When La4Mg3Ga in R-3m is calculated with DFT (PBEsol), the cell volume per atom is 28 Å³ per atom. We ran DFT (PBEsol) on germanium dioxide in P1 (remark: without LO-TO splitting) and found that its maximum zone-center phonon frequency (no LO-TO splitting) is 962 cm-1. Experimentally, GeO2 (rutile, P42/mnm) has a highest zone-centre phonon of 870 cm⁻¹ (single crystal, nonpolarized backscattering Raman). When LuZn in Pm-3m (lattice fixed to that of ScZn) is calculated with DFT (PBEsol), the K0 is 117 GPa. When La4Ga2O in I4/mmm is calculated with BLYP, the computed E_gap is 0.0 eV.